Computed values

| Formula | Space group | System | Functional | Remark | Atomic volume [Å³/atom] | experiment |
|---|---|---|---|---|---|---|
| trigonal Hf3S2Se2Te2 | P3m1 | biaxially strained by -1.5% in the (0001) plane | r²SCAN+D3(BJ) | - | 25.4 | - |
| monoclinic ClHIK | Pm | at p = 4 GPa | PBEsol | - | 24.2 | - |
| monoclinic AlIn3S6 | Cm | - | rVV10 | - | 23.3 | - |
| NbIr3 | Pm-3m | at 2 GPa | HSE12 | - | 14.5 | NbIr3 (Pm-3m) at ambient pressure: volume = 14.72 Å³/atom (diffraction) |
| tetragonal NbO4Rb3 | I4/mmm | - | optB88-vdW | - | 18.5 | - |
| monoclinic Ca3O8Sn2Sr | Pm | - | rigid-ion Morse (force field) | - | 13.6 | - |
| AgBiOSe | P4/nmm | - | r²SCAN+D3(BJ) | - | 18.7 | - |
| Zn5Cu4 | I4/mmm | - | PBEsol | - | 12.5 | - |
| GaSeI | P21/m | - | rVV10 | - | 32.2 | - |
| Cs3Ag3P2 | R-3m | - | BLYP | doubtful: it relaxed to a cell whose proportions differ from the given one's by over 8% | 36.8 | - |
| tetragonal Al2PtRu | P4/mmm | - | r2SCAN | - | 13.6 | - |
| Ba7CaO8 | P-6m2 | - | r2SCAN | - | 19.7 | - |
| monoclinic Al2GaMg2 | P2/m | - | PET-OMat-S (machine-learned potential) | doubtful | 18.9 | - |
| monoclinic Cu2HgPbSSe3 | Cm | - | HSE06 | - | 24.7 | - |
| tetragonal CaS4Sr3 | P4/mmm | biaxially strained by +1.5% in the (100) plane | LDA | - | 25.5 | - |
| monoclinic Br4KNaTl2 | P2/m | - | r2SCAN | - | 34.3 | - |
| tetragonal InIr2Mg | P4/mmm | - | PET-OMat-S (machine-learned potential) | - | 16.2 | - |
| triclinic Ga3InS4Te2 | P1 | - | SCAN+rVV10 | - | 26.3 | - |
| tetragonal NbPd4 | I4/m | biaxially strained by -1.5% in the (001) plane | r2SCAN | - | 15.1 | - |
| trigonal Al2BP3 | P3m1 | - | PBEsol+D3 | - | 17.4 | - |
| tetragonal BaClLaO2 | P4mm | - | PBEsol | - | 24.9 | - |
| orthorhombic BaGe6Pt2Sr | Amm2 | -0.5% axial strain in the [001] direction | r²SCAN+SOC | - | 21.1 | - |
| beta-cristobalite silica | I-42d | - | r²SCAN+rVV10 | - | 14.4 | SiO2 (P3221): volume = 12.58 Å³/atom (298 K, diffraction) |
| tetragonal AgLuPd2 | P4/mmm | - | r2SCAN | - | 17.2 | - |